Simulation summary

| Crystal | Space group | Case | Theory | Remark | Result | experiment |
|---|---|---|---|---|---|---|
| bcc Ba | - | - | MS2 | - | C33 11.7 GPa; C44 10.1 GPa; C66 10.1 GPa | C44 9.5 GPa (single crystal) |
| tarapacaite (K2CrO4) | - | - | r2SCAN+D4 | - | formation energy from the elements -2.2 eV/atom | formation enthalpy -1403.7 kJ/mol (298 K) |
| CaC2-type LuC2 | - | - | MS2 | - | formation energy from the elements -0.2 eV/atom | formation enthalpy -117 kJ/mol (298 K) |
| cubic La2O3 | - | - | SCAN | - | formation energy from the elements -3.7 eV/atom | La2O3 (α): formation enthalpy -1793.3 kJ/mol (298 K) |
| B2 TiNi | Pm-3m | - | rev-vdW-DF2 | - | local spin moment on Ti 0.00 Bohr magnetons; local spin moment on Ni 0.00 Bohr magnetons | - |
| Fe2CoGa | F-43m, no. 216 | - | OFR2 | - | lattice parameter a 5.658 Å | - |
| dioptase (CuSiO3·H2O) | - | - | RPBE | - | aggregate shear modulus 36.4 GPa; polycrystalline Young's modulus E 94.8 GPa; polycrystalline Poisson's ratio ν 0.302; C11 128 GPa; C12 57.6 GPa; C13 51.6 GPa | - |
| CrB-type ScSi | Cmcm, no. 63 | - | optB88-vdW | - | atomic volume 18 A^3/atom | - |
| kalininite (ZnCr2S4) | - | - | revPBE | in its own antiferromagnetic order | magnetization M 0.0 Bohr magnetons per atom | saturation moment per atom 0.8571 μB (single crystal, in a saturating field, 1.5 K, pulsed-field magnetisation) |
| antifluorite Mg2Ge | Fm-3m | - | rev-vdW-DF2 | - | bulk modulus B0 52 GPa | bulk modulus 54.6 GPa (Voigt average from measured stiffnesses) |
| HgIn2Se4 | I-4 | on the r2SCAN+rVV10 structure | DD-r2SCANH with spin-orbit coupling | - | calculated direct gap Eg^dir 1.53 eV | band gap 1.58 eV (experimental column of Table 2) |
| PbCuAsS3 | Pmn21 | - | r2SCANh | - | formation energy from the elements -0.4 eV/atom | - |